First-principles data

MnPtSb (P42/mmc) / SevenNet-l3i5 (machine-learned potential) / bulk modulus 129 GPa
N<sub>2</sub>OTi<sub>2</sub> (Cc) / MACE-MPA-0 (machine-learned potential) / bulk modulus 201 GPa
IrNa<sub>4</sub>O<sub>6</sub>Ru (C2) / MACE-MPA-0 (machine-learned potential) / bulk modulus 88 GPa
KTlTiF6 (P3m1) / PET-MAD-S 1.6 (machine-learned potential) / bulk modulus 35 GPa
rock-salt InN / r2SCAN / bulk modulus 187 GPa; vs experiment: bulk modulus 170 GPa
Mg<sub>3</sub>O<sub>5</sub>Zn<sub>2</sub> (C2/m) / SevenNet-l3i5 (machine-learned potential) / bulk modulus 156 GPa
Cu<sub>5</sub>Pt (Cmmm) / MEAM (force field) / bulk modulus 153 GPa
AlAs<sub>2</sub>Ga<sub>2</sub>P (I-4m2) / PBEsol / bulk modulus 75 GPa
MgScGaO4 (R3m) / PBEsol / bulk modulus 168 GPa
rhombohedral AlLaO<sub>3</sub> (R-3c) / PBE / bulk modulus 180 GPa; vs experiment: bulk modulus 195.8 GPa (average of Carpenter et al.'s measured elastic constants)
HfZrAl6 (Cmcm) / MACE-MPA-0 (machine-learned potential) / bulk modulus 119 GPa
GeSi<sub>5</sub> (C2/m) / PBE / bulk modulus 84 GPa
Al4Sb3As (P-43m) / PET-MAD-S 1.6 (machine-learned potential) / bulk modulus 54 GPa
AgAs<sub>2</sub>AuK<sub>4</sub> (C2/m) / PBEsol / bulk modulus 23 GPa
Co<sub>5</sub>Ge<sub>2</sub>Si<sub>3</sub> (P4/mmm) / MACE-MPA-0 (machine-learned potential) / bulk modulus 194 GPa
AlIn2GaN4 (Pm) / PBE / bulk modulus 144 GPa